Calculated properties

crystal	space group	case	theory	result	lab value
SrCaOs₄As₄	P4/mmm	no spin	r2SCAN	volume 19.2 Å³/atom	-
CsICl₂	Pbcn	-	r2SCAN+rVV10	volume 37.9 Å³/atom	CsICl2 (R-3m): volume = 35.27 Å³/atom (diffraction)
MgAlB₅C₃	Pm	-	HSE06	theoretical least direct gap 1.17 eV; density 2.61 g/cm³; energy above competing phases 207 meV/atom	-
NaAlS₂	I4̄2d	-	r2SCAN	density 2.10 g/cm³; energy above competing phases -56 meV/atom; cohesive energy 4.07 eV/atom	-
UAl₃C₃	P6₃/mmc	-	r2SCAN+rVV10	volume 12.4 Å³/atom	-
Rb₂SnO₂	P2₁2₁2₁	-	HSE06	theoretical band gap 3.08 eV	-
NiCrReO₆	P4̄2₁m	-	r2SCAN+U	largest atomic moment 2.36 μB; magnetisation 0.00 T; lead of parallel spins over the best other order -4.1 meV per magnetic atom	-
SrCrSb	Pnma	-	r2SCAN	density 5.33 g/cm³; energy above competing phases 106 meV/atom; cohesive energy 3.28 eV/atom	-